formula & space group & system & method & remark & result & experiment \\
\hline
HfRu2Ge & P4/mmm & - & GGA-PBEsol & - & computed band gap 0.0 eV & - \\
Mg2Ag4Si2SeS7 & Pm & - & r²SCAN & - & volume 22 Å³/atom & - \\
AgNO3 & P2_12_12 & - & GGA-PBEsol & without LO-TO splitting & top optical phonon 1338 cm-1 & - \\
monoclinic ZrO2 & P21/c & - & PET-OMAD-S (machine-learned potential) & - & volume 12 Å³/atom & volume 11.70 Å³/atom (diffraction) \\
HfPdGa & P-6m2 & - & r²SCAN+SOC & - & volume 17 Å³/atom & HfPdGa (P-62c): volume 16.99 Å³/atom (293 K, diffraction) \\
La3O4Br & P4/mmm & - & AM05 & - & volume 20 Å³/atom & - \\
Na2CsNbO4 & I-42m & - & r²SCAN+D3(BJ) & - & static permittivity 6 & - \\
V3Te4 & P6_3/m & - & GGA-PBEsol & - & elastic constant C33 116.0 GPa; elastic constant C44 61.20 GPa; Poisson's ratio (Hill average) 0.246; longitudinal speed of sound in a polycrystal 4.068 km/s; transverse speed of sound in a polycrystal 2.361 km/s; elastic Debye temperature 277.2 K & - \\
Ti4InSiC2 & P-6m2 & - & GGA-PBEsol & - & volume 14 Å³/atom & - \\
CuAl & Pm & - & MACE-MPA-0 (machine-learned potential) & - & volume 14 Å³/atom & CuAl (C2/m): volume 14.03 Å³/atom (diffraction) \\
PbCd5S6 & R3 & - & SevenNet-0 (machine-learned potential) & - & elastic constant C44 11.43 GPa; Poisson's ratio (Hill average) 0.382; longitudinal speed of sound in a polycrystal 3.630 km/s; transverse speed of sound in a polycrystal 1.585 km/s; elastic Debye temperature 176.3 K & - \\
B2AsSb & R3m & (0001) in-plane biaxial strain of +2.4% & PBEsol+D3 & - & volume 16 Å³/atom & - \\
pyrochlore Lu2V2O7 & - & under an applied pressure of 3 GPa & MACE-MPA-0 (machine-learned potential) & - & volume 11 Å³/atom & - \\
MgCdSi2SbAs3 & P1 & - & HSE & - & highest zone-centre vibration of the computed cell 388.2 cm⁻¹; energy of mixing from MgCdSi2As4 and MgCdSi2Sb4 in the I-4 structure 14.82 meV/atom & - \\
Y2AlInO6 & Cm & -3% biaxial strain in the (100) plane, other dimensions held & PET-MAD-S 1.6 (machine-learned potential) & - & energy relative to the unstrained cell 29.50 meV/atom; mean in-plane stress, positive in tension -13.16 GPa & - \\
SICl & P1 & - & rVV10 & doubtful: it relaxed to a cell whose proportions differ from the given one's by over 8% & volume 34 Å³/atom & - \\
Cu3Sc & I4/mmm & - & r²SCAN & - & volume 14 Å³/atom & - \\
TiPt2Se5Te & Cm & - & rVV10 & without LO-TO splitting & top optical phonon 285 cm-1 & - \\
ordered Mg0.4Zn0.6S & I-4m2 & lattice fixed to that of Mg2Zn3Se5 & r²SCAN & - & mean distance to the nearest neighbour 2.485 Å; mean distance from the S site to its 4 nearest neighbours 2.503 Å & - \\
MnFeAl2 & P4/mmm & +2% biaxial strain in the (100) plane & MACE-MPA-0 (machine-learned potential) & without LO-TO splitting & top optical phonon 304 cm-1 & - \\
Cr2Pd & P4/nmm & under an applied pressure of 2 GPa & HSE12s & - & volume 12 Å³/atom & - \\
Hf2TaSn & Cmcm & - & HSE & - & computed band gap 0.0 eV & - \\
Rb2ZnSnTe4 & I-42m & on the lattice of Rb2ZnGeTe4 & HSE & - & computed band gap 1.5 eV & - \\
In2GeO & R-3m & - & LDA & - & volume 19 Å³/atom & - \\